DFT results

## orthorhombic CGeNbTi2 (Cmcm)
DFT-PBEsol results
computed Eg: 0.0 eV

## tetragonal HgS4Se4Zn7 (P-42m), wavelength: 405, thickness: 500, diameter: 20, bias: 1.2, gap: HSE06, bands: semilocal
HSE06, with r2SCAN's spin-orbit correction results
computed bandgap of the photodiode absorber: 2.13 eV

## BaTh2GeNb2O12 (C2/c)
DFT-r2SCAN results
K0: 139 GPa

## trigonal Mo6TiV2(10-11) (P-31m)
DFT-r2SCAN results
specific surface energy: 3.1 J m-2

## tetragonal BCu2GaS4 (I-4)
DFT-r2SCAN results
lattice thermal conductivity along the a axis at 300 K from the Boltzmann transport equation with r2SCAN: 6.73 W/mK
component of the lattice thermal conductivity tensor along b at 300 K (DFT-r2SCAN, BTE): 6.73 W/mK
κL along c at 300 K (r2SCAN-BTE): 7.14 W/mK
mean free path above which phonons carry half of the heat at 300 K (Boltzmann transport, r²SCAN): 122.4 nm
direction-averaged phonon thermal conductivity of the isotopically pure crystal at 300 K from the Boltzmann transport equation with r2SCAN: 6.95 W/mK
fractional four-phonon contribution to the inverse lifetime of heat-carrying phonons at 300 K from Boltzmann transport theory at the r2SCAN level: 9.5 %

## cubic AuPRa2 (Fm-3m)
DFT-HSE06 results
computed direct band gap: 1.27 eV

## monoclinic F4Ga2O (P2_1/c)
DFT-HSE06 results
computed Eg: 5.0 eV

## TaWB2 (Amm2), gap: HSE06, wavelength: 193, period: 100, width: 30, height: 150
Meep, on r2SCAN results
wire-grid polarizer extinction ratio at 193 nm: 25.6 dB
TM transmittance of the wire-grid polarizer at 193 nm: 31 %

## tetragonal Al3Co2Mn (P4/mmm)
DFT-r2SCAN results
shear modulus: 108 GPa
Young modulus: 253 GPa

## tetragonal AgCdSc (I4mm)
r2SCAN+rVV10 results
average volume per atom: 20 A^3/atom

## LaCoSb2 (P4/nmm)
DFT (LDA) results
crystal density: 8.02 g/cc
signed distance to the hull of all other phases (positive above): 52 meV/atom
electronic density of states at the Fermi level N(EF): 0.65 per eV per atom

## cubic Al4Be16ReRh3 (P-43m)
DFT-r2SCAN results
average volume per atom: 10 A^3/atom

## B1 CaPo, carriers: holes
a thermal average over PBEsol's bands (fitted to HSE06's, with spin-orbit coupling) results
HSE06 hole conductivity mass m*_cond: 0.361 m₀

## cubic N4ThY3 (Pm-3m), spin-orbit: if heavy
Ziman's formula (on r2SCAN's electron-phonon coupling, with PBEsol's spin-orbit correction) results
(1/ρ)(dρ/dT) of the phonon-limited resistivity at 300 K in r2SCAN with any SOC correction: 0.464 % per K

## Lu2CrSbO7 (P4122)
r2SCAN+U results
ΔEf: -2.9 eV atom⁻¹

## infinite-layer CaCuO2
r2SCAN+U+rVV10 results
crystal density: 4.88 g/cc
signed distance to the hull of all other phases (positive above): 12 meV/atom

## orthorhombic YF3 (Pnma), (101) surface
DFT-r2SCAN results
ionization potential: 9.2 eV

## cubic AlFeIrTi (F-43m)
DFT-r2SCAN results
crystal density: 10.20 g/cc
signed distance to the hull of all other phases (positive above): -61 meV/atom
cohesion energy: 5.81 eV atom⁻¹

## PtZn4 (Cmcm), (151) surface
DFT-r2SCAN results
vacuum work function: 4.7 eV

## monoclinic BrGaHg2Te3 (P2_1)
r2SCAN+rVV10 results
average volume per atom: 33 A^3/atom

## MgCd (Cmmm)
DFT-r2SCAN results
crystal density: 5.43 g/cc
signed distance to the hull of all other phases (positive above): 8 meV/atom
cohesion energy: 1.49 eV atom⁻¹
electronic density of states at the Fermi level N(EF): 0.30 per eV per atom

## zircon-type GeO4Th
DFT-r2SCAN results
K0: 169 GPa
experimental value: bulk modulus = 184 GPa (zircon, 300 K, high-pressure powder x-ray diffraction)

## tetragonal C2TiV (P4/mmm)
DFT-r2SCAN results
shear modulus: 214 GPa
Young modulus: 516 GPa

## rhombohedral GeMgSe2 (R-3m)
DFT-r2SCAN results
shear modulus: 40 GPa
Young modulus: 100 GPa

## hexagonal Cu6Ge2Zn (P-62m)
DFT-r2SCAN results
shear modulus: 36 GPa
Young modulus: 99 GPa

## trigonal Mo2CH (P-3m1)
DFT-r2SCAN results
crystal density: 8.79 g/cc
signed distance to the hull of all other phases (positive above): 199 meV/atom
cohesion energy: 5.25 eV atom⁻¹
electronic density of states at the Fermi level N(EF): 0.55 per eV per atom

## orthorhombic O4SV (Cmcm)
DFT-r2SCAN results
shear modulus: 48 GPa
Young modulus: 120 GPa

## orthorhombic GeO2 (Pbca), temperature: 500
DFT-r2SCAN results
κL along c at 500 K (r2SCAN-BTE): 12.18 W/mK

## rhombohedral F3O3PbRe (R3)
r2SCAN+rVV10 results
shear modulus: 19 GPa
Young modulus: 50 GPa

## rhombohedral AsBiSb2 (R3m)
r2SCAN+rVV10 results
signed spin polarisation of the current (majority +, minority −): 0.00 %
Fermi velocity (RMS average): 5.91 10⁵ m/s
lowest intraband plasma frequency over all polarization directions: 1.64 eV
resistivity–MFP product: 105.4 10⁻¹⁶ Ω m²
minimum ρλ over the transport axes: 103.9 10⁻¹⁶ Ω m²
resistivity scaling figure of merit ρ0 × λ (worst axis): 106.1 10⁻¹⁶ Ω m²

## rhombohedral CaCdSSe(10-17) (R3m)
r2SCAN+rVV10 results
specific surface energy: 0.7 J m-2

## trigonal BBeMgN (P-3m1)
linear response in r2SCAN results
electron-phonon mass enhancement parameter λ at the r2SCAN level: 0.60